DFT (LDA) run on L12 trinickel aluminide, (311) face, 5.3 Å film (remark: doubtful: it includes the strain energy of another functional's geometry) finished: surface energy = 2.90 J/m²
DFT (PBEsol) run on Ta2NbMoCo8 intermetallic (space group P3m1), neutral tantalum vacancy defect (Vac_Ta) (next to 12 Co, 1 Mo and 3 Nb), 36-atom cell finished: avg. 1NN radial relaxation around the defect (+ outward, − inward) = -0.042 Å, max. displacement of host atoms = 0.306 Å
hybrid DFT (HSE06) run on Rb2PdSe2 (rubidium palladium selenide) (space group Immm) finished: isotropic shear modulus μ (Hill approximation) = 13.84 GPa, VRH Young's modulus = 35.73 GPa, Poisson's ratio ν_H in the Hill approximation = 0.291, longitudinal wave velocity of the polycrystalline aggregate = 3.112 km s⁻¹, S-wave velocity of the polycrystalline material = 1.690 km s⁻¹, θ_D^el = 181.0 K
hybrid DFT (HSE06) run on HfZrGa6 (space group P4/mmm), neutral Ga vacancy (next to 8 Ga, 2 Hf and 2 Zr), 32-atom cell, from the pure elements (remark: doubtful: it includes the strain energy of another functional's geometry) finished: formation energy = 0.29 eV
DFT (r2SCAN) run on copper antimony disulfide (space group C2/c), (001) face, 8.0 Å film finished: surface energy = 0.03 J/m²
DFT (PBEsol) run on Co3Cu2Al2 intermetallic (space group R3m) finished: electronic DOS in a window of about ±0.2 eV centered on the Fermi energy = 0.826 states/eV per atom, spin polarisation of the electronic states near the Fermi level = -48.89 %, maximum spin magnetic moment on a single atom = 1.690 μB
DFT (r2SCAN) run on La2AgAs (lanthanum silver arsenide) (space group Cmcm), (001) face, 8.8 Å film finished: avg. NN distance r_NN = 2.960 Å, height difference between the highest and lowest nuclei in the film = 6.224 Å, shortest nearest-neighbor distance = 2.910 Å
vdW-DF3-opt1 run on Pd8Zn2P (space group P4/mmm), Cd substituting for Zn, 1 in 8 finished: electronic DOS in a window of about ±0.4 eV centered on the Fermi energy = 0.693 states/eV per atom
DFT (PBEsol) run on In3AlAs4 (indium aluminum arsenide) (space group R-3m) finished: electronic DOS in a window of about ±0.4 eV centered on the Fermi energy = 0.460 states/eV per atom
hybrid DFT (HSE06) run on CaRhGa3 intermetallic (space group I4mm), neutral gallium antisite on the rhodium site (Ga_Rh), 25-atom cell, from the pure elements (remark: doubtful: it includes the strain energy of another functional's geometry) finished: formation energy = 1.00 eV
DFT (LDA) run on Cs4RhO4 (cesium rhodium oxide) (space group I4/m), fluorine incorporated on the oxygen sublattice (F_O), 1 in 16 (remark: not the ground state; doubtful: it includes the strain energy of another functional's geometry) finished: substitution energy E_sub = -1.75 eV
sX-LDA run on zinc aluminum selenide (space group I-42m), (101) face, 9.7 Å film finished: calculated energy band gap = 2.62 eV; vs measured: bulk ZnAl2Se4 (I-4): band gap = 3.52 eV (13 K, optical energy gap)
DFT (r2SCAN) run on Fe2Ir3Zn (space group P4/mmm), (101) surface, 7.8 Å film (remark: doubtful) finished: workfunction = 4.44 eV
DFT (PBEsol) run on Ga6Ge5 (gallium germanide) (space group R-3c), neutral germanium vacancy defect (Vac_Ge) (6-fold site), 44-atom cell, Ga-rich finished: formation energy = 1.29 eV
DFT (r2SCAN) run on La3PAs2 (space group Immm) finished: ΔE_f = -1.85 eV atom⁻¹
DFT (r2SCAN) run on CaScAu4 intermetallic, (110)-oriented slab, about 10 Å thick, with Ag for the outermost Au finished: electronic DOS in a window of about ±0.2 eV centered on the Fermi energy = 0.595 states/eV per atom